| Crystal | Symmetry | System | expt. | Theory | Remark | Result |
|---|---|---|---|---|---|---|
| TlMg2SbO6 | R3 | - | - | evGW0 from r²SCAN | - | lowest direct quasiparticle bandgap at the evGW₀ level 3.99 eV |
| CaIn4Se7 | No. 5 | (201) surface | - | r²SCAN | - | specific surface energy 0.4 J/m^2 |
| MgBe2N2 | No. 164 | - | volume = 7.70 Å³/atom (diffraction) | r²SCAN | - | volume per atom 8 Å3/atom |
| Ba8PtHf7O24 | No. 164 | (10-11) surface | - | r²SCAN+rVV10 | - | specific surface energy 1.4 J/m^2 |
| Hf2V3Si | No. 166 | - | - | r²SCAN | - | ΔE_f -0.3 eV atom⁻¹ |
| Cu2Be3B | No. 166 | - | - | r²SCAN | - | net spin moment 0.0 μB/atom |
| TiOsP | No. 189 | (20-21) surface | - | r²SCAN+rVV10 | - | WF 4.4 eV |
| CuAuInSb | P3m1 | - | - | r²SCAN | - | G 30.8 GPa; modulus of elasticity 83 GPa |
| Cs2Zn3SiTe6 | C2/c | - | - | r²SCAN+rVV10 | - | net spin moment 0.0 μB/atom |
| LiInS2 | P3m1 | - | LiInS2 (Pna21): volume = 22.43 Å³/atom (diffraction) | r²SCAN | - | volume per atom 20 Å3/atom |
| HgAl3BiSb2Te | Pmm2 | - | - | r²SCANh | - | computed E_g (direct) 0.41 eV; calculated density 5.68 g/cc; energy relative to competing phases 72 meV per atom |
| SrTi2SnO6 | No. 155 | - | - | r²SCAN | - | net spin moment 0.0 μB/atom |
| NaCdBSe3 | No. 9 | (001) surface | - | r²SCAN+rVV10 | - | specific surface energy 0.3 J/m^2 |
| V4P3S | No. 25 | - | - | r²SCAN | - | net spin moment 0.0 μB/atom |
| AgCuSiTe3 | No. 9 | - | - | r²SCAN | - | net spin moment 0.0 μB/atom |
| Ni3SiH | No. 167 | compare: mixture | - | BEEF-vdW | - | formation energy calculated with the BEEF-vdW functional -0.256 eV atom⁻¹; σ(ΔE_f) over the BEEF-vdW ensemble 0.100 eV atom⁻¹; uncertainty in the energy above the competing-phase mixture 21 meV per atom; proportion of ensemble members predicting it to be more stable than the competing-phase mixture 0.00 % |
| RaFe2As2 | No. 139 | - | - | r²SCAN | - | calculated density 7.20 g/cc; energy relative to competing phases -79 meV per atom; cohesive energy per atom 3.93 eV atom⁻¹; density of states at the Fermi level 0.05 per eV per atom |
| Zr2Se3 | No. 167 | - | - | r²SCAN | - | ΔE_f -1.5 eV atom⁻¹ |
| MnGe2O6 | No. 136 | temperature: 300, grain: 20 | - | r²SCAN | without scattering by spins | maximum directional lattice thermal conductivity at room temperature from the Boltzmann transport equation with r2SCAN 44.58 W/(m·K); direction-averaged phonon thermal conductivity of the isotopically pure crystal at room temperature from the Boltzmann transport equation with r2SCAN 38.20 W/(m·K); lattice thermal conductivity along the a axis at room temperature from the Boltzmann transport equation with r2SCAN 32.53 W/(m·K); κ_lat,b (300 K, BTE, r2SCAN) 32.53 W/(m·K); κ_ph ∥ c (300 K, BTE, r2SCAN) 44.58 W/(m·K) |
| Sr6La3Ga2GeV6O27 | No. 162 | (20-21) surface | - | r²SCAN | - | specific surface energy 1.1 J/m^2 |
| Mg8Se2S13 | No. 146 | - | - | HSE06 | - | ΔE_f -1.0 eV atom⁻¹ |
| HfW2Be2C4 | No. 164 | - | - | HSE06 | - | calculated density 11.79 g/cc; energy relative to competing phases 190 meV per atom |
| Pb3Sb4O9 | No. 146 | - | - | r²SCAN | - | G 8 GPa; modulus of elasticity 21 GPa |
| reidite (ZrSiO4) | - | - | density = 5.16 g/cm³ (reidite, scheelite type) | r²SCAN | - | calculated density 5.15 g/cc; energy relative to competing phases 69 meV per atom; cohesive energy per atom 6.97 eV atom⁻¹ |